| Compound | Space group | Case | Functional | Remark | Valence band maximum below the vacuum level [eV] | experiment |
|---|---|---|---|---|---|---|
| BiS₂(001) surface | C2/m | 4.4 Å thick | WC | - | 5.42 | - |
| Cs2GeF6 | Fm-3m | (110) surface, 9.7 Å film | GGA-PBE | - | 8.04 | - |
| HfPtS₂Se₂ | Pm | nanosheet, 2-layer | HSE06@PBE | doubtful | 6.25 | - |
| ordered Sn₀.₅Ge₀.₅Sb₂Te₄ | - | nanosheet | GGA-PBE | - | 4.61 | - |
| AlSb(110) surface | - | 8.7 Å thick | RPBE | - | 4.78 | ionisation energy 5.22 eV ((110) face) |
| N₂TaW(112̄0) surface | P3m1 | 6.1 Å thick | GGA-PBEsol | - | 3.96 | - |
| β-Br₈Nb₃ | - | nanosheet, 2-layer | DFT-LDA | - | 4.76 | - |
| ordered W₀.₅Mo₀.₅S₁.₅Se₀.₅ | Cm | nanosheet, 2-layer | DFT-LDA | doubtful | 5.04 | - |
| alpha-quartz GeO2 | P3221 | (0001) surface, 7.7 Å film | HSE06@PBE | - | 9.63 | - |
| GeN₄Si₂(010) surface | P2₁/m | 4.5 Å thick | HSE06@PBE | - | 6.78 | - |
| w-BN(112̄0) surface | P6₃mc | 10.2 Å thick | SCAN | - | 6.98 | - |
| GaAlN2 | P3m1 | (11-20) surface, 6.2 Å film | DFT-LDA | - | 6.09 | - |
| SeTeW | P6₃mc | nanosheet, 2-layer | GGA-PBE | doubtful | 5.21 | - |
| orthorhombic ClNaO₄(001) surface | - | 14.2 Å thick | PW91 | - | 7.36 | - |
| t-HfO₂(100) surface | - | 9.0 Å thick | PBE0@PBE | - | 6.62 | - |
| In3AlN4 | P3m1 | (11-20) surface, 6.9 Å film | GGA-PBE | - | 5.44 | - |
| 3R-WS2 | R3m | sheet, 4 layers | r2SCAN+D3(BJ)-ATM | doubtful | 5.24 | WS2 (R3m): ionisation energy 5.74 eV (film, 1 layer) |
| AlCdInO₄(112̄0) surface | R3m | 6.6 Å thick | GGA-PBE | - | 5.97 | - |
| BrSbSn₂(112̄0) surface | P6̄m2 | 4.3 Å thick | r²SCAN | - | 4.72 | - |
| AlClCuN(112̄0) surface | P3m1 | 8.1 Å thick | PBE+D3 | - | 5.06 | - |
| SSeW | P3̄m1 | nanosheet, thickness 1 layer | WC | doubtful | 5.09 | - |
| Ga₂Te₃(010) surface | Cc | 12.9 Å thick | GGA-PBE | - | 4.92 | - |
| In₃SSe₂ | - | nanosheet | HSE06@PBE | doubtful | 6.43 | - |
| hexagonal diamond (C) | - | (101̄1) facet, slab thickness 8.7 Å, H-passivated | PBE+D3 | - | 3.28 | - |